Simulation summary

1. cubic BaNb2O6Sr (space group Fm-3m, No. 225), (001) in-plane biaxial strain of +1%: r2SCAN volume 13.7 A^3/atom
2. monoclinic CNa2O3, (001) in-plane biaxial strain of +1.5%: PBE volume 12.2 A^3/atom; vs experimental value: unstrained CNa2O3 (C2/m): volume = 11.56 Å³/atom (295 K, diffraction)
3. monoclinic InLiSe (space group C2/m, No. 12), external pressure of 4 GPa: r2SCAN volume 24.0 A^3/atom
4. SiC (space group Amm2): PET-OMAD-S (machine-learned potential) volume 10.9 A^3/atom; vs experimental value: SiC (R3m): volume = 10.35 Å³/atom (diffraction)
5. hexagonal Ag5Ba (space group P6/mmm, No. 191): CHGNet 0.3.0 (machine-learned potential) volume 23.6 A^3/atom; vs experimental value: volume = 22.42 Å³/atom (diffraction)
6. FeCoSn2 (space group P2/m): MACE-MPA-0 (machine-learned potential) volume 17.4 A^3/atom
7. B2 CeMg: PET-OMat-S (machine-learned potential) volume 28.0 A^3/atom; vs experimental value: volume = 29.61 Å³/atom (diffraction)
8. monoclinic LaO4Ta (space group P2/c, No. 13), under uniaxial strain of -0.5% in the [001] direction: WC volume 13.6 A^3/atom; vs experimental value: unstrained LaO4Ta (Cmc21): volume = 13.61 Å³/atom (diffraction)
9. monoclinic ClO3Rb (space group P21/m, No. 11): SevenNet-l3i5 (machine-learned potential) volume 20.9 A^3/atom; vs experimental value: ClO3Rb (R3m): volume = 17.51 Å³/atom (diffraction)
10. orthorhombic Mn3PtZn4 (space group Cmmm, No. 65), spin polarization neglected: PBEsol volume 12.5 A^3/atom
11. bcc Ba: PBE volume 63.2 A^3/atom; vs experimental value: volume = 62.50 Å³/atom (5 K, diffraction)
12. monoclinic Al2N4ScY (space group P2/m, No. 10), (001) in-plane biaxial strain of -1.5%: optB88-vdW volume 10.5 A^3/atom